Calculated properties

NbSn₆V₅Y [Cmm2, orthorhombic] by r²SCAN => D_calc 7.735 g/cm³, mean nearest-neighbour distance 2.809 Å, unit-cell parameter a 5.527 Å, unit-cell parameter b 9.611 Å, c-axis lattice parameter 9.286 Å, average nearest-neighbor distance around Nb (CN = 10) 2.831 Å
CsI [Fm3̄m, cubic] by LDA => calculated minimum direct band gap 3.687 eV; vs experiment: CsI (Pm-3m): optical gap = 5.88 eV (9 K, three-photon spectroscopy)
NbO₄V [Cmmm, orthorhombic] by PBEsol => unit-cell parameter a 6.571 Å, unit-cell parameter b 6.664 Å, c-axis lattice parameter 2.952 Å, D_calc 5.340 g/cm³, mean nearest-neighbour distance 1.970 Å, average nearest-neighbor distance around V (CN = 6) 1.965 Å
AgCo(101̄0) [P6₃/mmc, hexagonal], 4.6 Å film by PBEsol => mean nearest-neighbour distance 2.427 Å, slab thickness between the outermost nuclei 2.557 Å, separation of the closest pair of atoms 2.229 Å
CrSiTe₃, neutral Cr on the Si site in a sheet, 30-atom cell by PBE (remark: doubtful) => maximum local spin moment 3.052 μ_B
CGe₂Si(112̄0) [P3m1, trigonal], 8.8 Å film by r²SCAN => electron affinity (EA) 4.49 eV
CN₂ScZr₂ [P3m1, trigonal] by r²SCAN => density of states within about 0.4 eV of the Fermi energy 0.192 states/eV per atom
Ge₂InSbTe₅ [P3m1, trigonal], substitutional I on the Te site (site 3 of 5), 1 in 20 by r²SCAN+rVV10 => density of states within about 0.4 eV of the Fermi energy 0.281 states/eV per atom